Computed values

Formula	Functional	Volume [Å³ per atom]	experiment
2H-indium(III) arsenide	DFT (PBEsol)	28	InAs (F-43m): volume = 27.79 Å³/atom (diffraction)